stannite Cu2HgGeTe4: theory against experiment

Lattice constant a
- calculated, r²SCAN: 6.187 Å
- calculated, GGA-PBEsol: 6.133 Å
- expt.: 6.114 Å (tetragonal)
- expt.: 6.11 Å
- expt.: 6.129 Å (tetragonal)

Lattice constant c
- calculated, r²SCAN: 11.99 Å
- calculated, GGA-PBEsol: 11.9 Å
- expt.: 11.928 Å (stannite, 300 K)
- expt.: 11.937 Å (tetragonal)

Density
- calculated, HSE: 6.56 g/cm³
- calculated, r2SCANh: 6.63 g/cm³
- calculated, r2SCAN+rVV10: 6.71 g/cm³
- calculated, r²SCAN: 6.591 g/cm³
- calculated, HSEsol: 6.81 g/cm³
- expt.: 6.783 g/cm³ (stannite, 300 K, X-ray)
- expt.: 6.743 g/cm³ (tetragonal, calculated from X-ray cell)